formula; symmetry; system; observed; theory; volume [Å³ per atom]
Ru11Rh; Amm2; +1.2% biaxial strain parallel to (010); -; r2SCAN+D3(BJ); 14
TaNbN; P4/nmm; -; -; DFT-r2SCAN; 13
Ga2AlBAs4; P3m1; uniaxially strained by -3% along [1-100]; -; GFN1-xTB (tight binding); 20
InAlO3; P63/mmc; uniaxially strained by +0.5% along [0001]; -; PET-OMat-S (machine-learned potential); 11
W2In2BC; Amm2; -; -; DFT-PBEsol; 15
Y3Pd4; R-3; -; -; DFT-PBEsol; 20
Ni4SiGe3; Pm; -; -; PET-OMat-S (machine-learned potential); 13
Si3As3N; P63/m; +3% biaxial strain parallel to (0001); -; DFT-r2SCAN; 21
Cs2CdSeSO6; R3m; -; -; DFT-r2SCAN; 18
In3AlN4; P3m1; -; -; LAK; 15
21R-SiC; -; +1.6% biaxial strain parallel to (10-10); unstrained SiC (P3m1): volume 10.34 Å³/atom (diffraction); PET-OMat-S (machine-learned potential); 11
Ca2AgO6I; Fm-3m; -; -; DFT-PBEsol; 14